Compound, Symmetry, System, Method, Result, measured
Nb2FeS6, C2/m, -, rVV10, unit-cell edge length a 12.04 Å; b 3.303 Å; lattice constant c 10.00 Å; mass per unit volume 4.092 g/cm³; mean nearest-neighbour distance 2.372 Å; β (conventional cell) 117.7 deg, -
CuV2O6 (copper metavanadate), P-1, -, PBEsol, unit-cell edge length a 3.589 Å; b 4.956 Å; lattice constant c 6.727 Å; mass per unit volume 3.829 g/cm³; mean nearest-neighbour distance 1.735 Å; mean V–neighbor distance (5 nearest neighbors) 1.816 Å, "a = 3.543 Å (diffraction, on the paper's own axes)"
ilmenite-type zinc metastannate, R-3, "Sn-site Au, 1 out of 8", r2SCAN, unit-cell edge length a 5.310 Å; lattice constant c 14.07 Å; average distance from the dopant site to its 6 nearest neighbors 2.115 Å; ΔV_atom/V_atom 0.182 %, -
orthorhombic BaSi2, Pnma, "Mn substituting for Si (site 2 of 3), 1 in 16", r2SCAN, unit-cell edge length a 8.885 Å; b 6.854 Å; lattice constant c 11.61 Å; average distance from the dopant site to its 3 nearest neighbors 2.562 Å; ΔV_atom/V_atom -0.238 %, -
inverse Heusler CoFe2Ge, -, "Co-site Mg, 1 out of 8", PBEsol, unit-cell edge length a 5.665 Å; average distance from the dopant site to its 8 nearest neighbors 2.523 Å; ΔV_atom/V_atom 1.763 %, -
IrLaSbO, P4/nmm, -, r2SCAN, unit-cell edge length a 4.221 Å; lattice constant c 9.024 Å; mass per unit volume 9.686 g/cm³; mean nearest-neighbour distance 2.505 Å; shortest nearest-neighbor distance 2.406 Å, -
ScZnIn, P31m, "Mg substituting for Zn (next to 3 In and 6 Sc), 1 in 9", r2SCAN, unit-cell edge length a 7.717 Å; lattice constant c 3.487 Å; average distance from the dopant site to its 9 nearest neighbors 2.974 Å; ΔV_atom/V_atom 1.535 %, -
Nb4WC2N3, P-6m2, "Mo substituting for W, 1 in 4", r2SCAN, unit-cell edge length a 2.967 Å; lattice constant c 14.37 Å; average distance from the dopant site to its 6 nearest neighbors 2.175 Å; ΔV_atom/V_atom -0.053 %, -